Q: What does GFN1-xTB (tight binding) give for Si5Ge3 (P-43m) (-1% biaxial strain in the (110) plane)?
A: The V/N is 23 Å³ per atom.

Task: estimate the r2SCAN+rVV10 result for ZnPbS₂ (P6₃mc, no. 186).
Answer: V/N 24 Å³ per atom

Q: What does GGA-PBEsol give for Rh (Fm-3m) (at 6 GPa)?
A: The unit cell dimension a is 3.759 Å, the density is 12.87 g/cc, the average distance from each atom to its closest neighbor is 2.658 Å, the minimum first-shell coordination distance d_min of Rh is 2.658 Å, the d_max from Rh to its first coordination shell is 2.658 Å and the ΔV/V_0 is -1.907 %.
Experimentally, Rh (Fm-3m) at ambient pressure has a density of 12.42 g/cm³ (293 K, X-ray). Experimentally, Rh (fcc, Fm-3m) at ambient pressure has a = 3.803 Å (293 K).

Q: What does GW (G0W0@PBE) give for zincite (ZnO)?
A: The calculated minimum direct band gap is 1.591 eV.
When it is measured, the band gap is 3.3 eV (adamantine, 300 K).

Task: estimate the GGA-PBEsol result for NbBiNa₂O₆ (R3, no. 146).
Answer: calculated minimum direct band gap 1.644 eV

Q: What does HSE06@PBE give for CdCl₂ (P-4m2, no. 115)?
A: The calculated energy band gap is 4.2 eV.
Experimentally, CdCl2 (R-3m) has a band gap of 6.4 eV (single crystal, near-normal-incidence reflectance).

Task: estimate the optB88-vdW result for MoWTe₄ (Pmma, no. 51).
Answer: formation enthalpy -0.1 eV atom⁻¹

Task: estimate the GGA-PBEsol result for Ru₂TaTi (P4/mmm, no. 123).
Answer: DOS near E_F (about ±0.2 eV) 0.774 states/eV per atom, mean Fermi velocity ⟨v_F⟩ 3.149 10⁵ m/s, Voigt–Reuss–Hill shear modulus 79.07 GPa, Young's modulus (Voigt–Reuss–Hill average) 214.8 GPa, stiffness matrix element C11 354.1 GPa and stiffness matrix element C12 168.5 GPa

Task: estimate the vdW-DF-cx result for wurtzite GaP (under an applied pressure of 1.5 GPa) (remark: doubtful: it includes the strain energy of another functional's geometry).
Answer: H − H(P63/mmc) -537.0 meV atom⁻¹

Q: What does LDA give for WSTe (P-3m1, no. 164) (-1.5% isotropic strain within the (0001) plane)?
A: The V/N is 20 Å³ per atom.

Task: estimate the LDA result for GaZn₂CuSe₄ (R3m, no. 160).
Answer: DOS near E_F (about ±0.2 eV) 0.225 states/eV per atom

Task: estimate the RPBE result for SnAgLi₂ (F-43m, no. 216).
Answer: V/N 19 Å³ per atom
When it is measured, the volume is 17.58 Å³/atom (diffraction).

Q: What does vdW-DF2 give for PtSbTe₃ (R-3m, no. 166)?
A: The DOS near E_F (about ±0.2 eV) is 0.530 states/eV per atom.

Q: What does GGA-PBEsol give for InB₂N₃ (P3m1, no. 156) (-1.2% uniaxial strain parallel to [0001])?
A: The unit cell dimension a is 2.856 Å, the lattice parameter c is 14.61 Å, the density is 5.741 g/cc, the average distance from each atom to its closest neighbor is 1.614 Å, the minimum first-shell coordination distance d_min of B is 1.455 Å and the d_max from B to its first coordination shell is 1.725 Å.

Q: What does GGA-PBEsol give for TiSi₂C₃ (P6₃mc, no. 186)?
A: The Θ_D (elastic) is 738.4 K.

Q: What does GGA-PBE give for La₃Si₂ (P4/mbm, no. 127) (-1% isotropic strain within the (110) plane)?
A: The DOS near E_F (about ±0.2 eV) is 1.102 states/eV per atom, the E_strain is 1.200 meV atom⁻¹ and the ⟨σ_∥⟩ (tension positive) is -0.772 GPa.

Task: estimate the GGA-PBE result for NbHfO₄ (R-3m, no. 166) ((0001)-plane biaxial strain: -3%, cell clamped out of plane).
Answer: DOS near E_F (about ±0.2 eV) 0.828 states/eV per atom

Task: estimate the PBE0 result for Hf₂SrBaO₆ (Cmmm, no. 65).
Answer: calculated energy band gap 5.9 eV

Q: What does GGA-PBEsol give for Pt₂Cu₃La (P6/mmm, no. 191) (uniaxially strained by +1.6% along [1-100], zero transverse strain)?
A: The calculated energy band gap is 0.0 eV.

Q: What does PET-OMat-S (machine-learned potential) give for SnSb (P6/mmm)?
A: The lowest zone-center optical phonon frequency (negative if imaginary) is 41.96 1/cm.

Q: What does PET-MAD-S 1.6 (machine-learned potential) give for HfGeN₂ (P4/mmm, no. 123)?
A: The stiffness matrix element C44 is 75.77 GPa, the Poisson's ratio from the Hill-averaged bulk and shear moduli is 0.280, the polycrystalline longitudinal elastic wave velocity v_l is 6.041 km s⁻¹, the polycrystalline transverse sound velocity is 3.339 km s⁻¹ and the Θ_D (elastic) is 488.9 K.

Q: What does HSE06 give for Ga₂PAs (C2, no. 5)?
A: The calculated minimum direct band gap is 1.757 eV.
Experiment gives GaP0.5As0.5 (alloy, F-43m) a smallest direct gap of 2.04 eV (polycrystal, 1e+17 carriers per cm³, 300 K, electroreflectance).

Task: estimate the MACE-MPA-0 (machine-learned potential) result for RbH₂PO₃Te (Cm, no. 8).
Answer: lowest zone-center optical phonon frequency (negative if imaginary) 52.28 1/cm

Q: What does PBE+D3(BJ) give for ReWS₃Te (P3m1, no. 156)?
A: The net magnetic moment μ is 0.0 μB per atom.

Task: estimate the PW91 result for TiGeO4 (Pmmm) (-2% uniaxial strain along [100]).
Answer: effective mass of electrons 0.52 mₑ

Q: What does PET-OMat-S (machine-learned potential) give for a nanosheet of SnS (uniaxial strain ε_xx = +0.8%, x ∥ shortest lattice vector)?
A: The E_strain is 0.197 meV atom⁻¹ and the uniaxial membrane stress (negative in compression) is 0.186 N/m.

Q: What does HSEsol give for hexagonal MoSi₂ (+1% isotropic strain within the (0001) plane)?
A: The calculated energy band gap is 0.5 eV.

Task: estimate the PET-OMat-S (machine-learned potential) result for MnCo₂Fe₃ (P4/mmm, no. 123) ((001)-plane biaxial strain: -3%, cell clamped out of plane).
Answer: E_strain 24.26 meV atom⁻¹ and ⟨σ_∥⟩ (tension positive) -10.77 GPa

Q: What does PET-OMAD-S (machine-learned potential) give for NbTaP₂ (Pm, no. 6)?
A: The formation enthalpy is -0.4 eV atom⁻¹.

Q: What does PET-OMat-S (machine-learned potential) give for MgHgCu3S5 (R3m) (remark: without LO-TO splitting)?
A: The highest optical phonon frequency at Γ is 365 1/cm.

Task: estimate the SevenNet-l3i5 (machine-learned potential) result for NbLiO₂S (Cc, no. 9).
Answer: formation enthalpy -1.9 eV atom⁻¹

Q: What does GGA-PBE give for Al₈CrLu₂ (P4/mmm, no. 123)?
A: The V/N is 18 Å³ per atom.